Compound & Symmetry & Functional & Volume per atom [Å³/atom] & expt. \\
\hline
Ba1 Hg1 S2 & R-3m, #166 & hybrid DFT (HSE06) & 39.2 & Ba1 Hg1 S2 (Pmc21): volume 27.86 Å³/atom (296 K, diffraction) \\